First-principles data

Hf$_{5}$ZrO$_{6}$ (P$\bar{6}$, No. 174)
functional: DFT (r2SCAN)
formation energy: -2.81 eV/atom

LiF (P6$_{3}$/mmc, No. 194)
functional: DFT (PBEsol)
remark: without LO-TO splitting
highest zone-center phonon frequency: 441 cm-1
measured: LiF (Fm-3m): highest zone-centre phonon 305.2 cm⁻¹

MgSiF6 (Fm-3m)
functional: DD-r2SCANH
calculated smallest direct gap: 14.70 eV

CaNi$_{3}$Al$_{2}$ (P6/mmm, No. 191), at 2 GPa
functional: DFT (r2SCAN)
volume: 14.6 Å³/atom

MoPt$_{2}$ (Fd$\bar{3}$m, No. 227)
functional: PET-OMat-S (machine-learned potential)
formation energy: 0.16 eV/atom

GeNb3C3Sn (Pmm2), +0.5% biaxial strain in the (001) plane
functional: rVV10
volume: 17.6 Å³/atom

Ir$_{3}$WO$_{8}$ (Immm, No. 71)
functional: TM
remark: doubtful
formation energy: -1.09 eV/atom

AgGa$_{3}$As$_{2}$S$_{2}$ (P$\bar{4}$m2, No. 115), on the lattice of AgGa3As2Se2
functional: hybrid DFT (HSE06)
mean distance to the nearest neighbour: 2.461 Å
mean distance from the S site to its 4 nearest neighbours: 2.531 Å

HfIrAu2 (P4/mmm)
functional: PET-OMAD-S (machine-learned potential)
shear modulus (Hill average): 69.93 GPa
Young's modulus (Hill average): 188.4 GPa
elastic constant C11: 286.7 GPa
elastic constant C12: 166.2 GPa
elastic constant C13: 170.8 GPa
elastic constant C33: 263.6 GPa

Sn$_{4}$RuP$_{4}$ (P1, No. 1)
functional: DFT (PBEsol)
remark: doubtful
mean electronic relative permittivity: 20.66
long-wavelength refractive index (mean over directions): 4.545

Ni$_{7}$Cu (Fm$\bar{3}$m, No. 225), on the lattice of Ni7Ag
functional: DFT (r2SCAN)
net magnetic moment: 0.63 μB/atom

ZrPtGe (F$\bar{4}$3m, No. 216), -1.5% biaxial strain in the (001) plane
functional: r2SCAN-L
energy relative to the unstrained cell: 5.010 meV/atom
mean in-plane stress, positive in tension: -2.684 GPa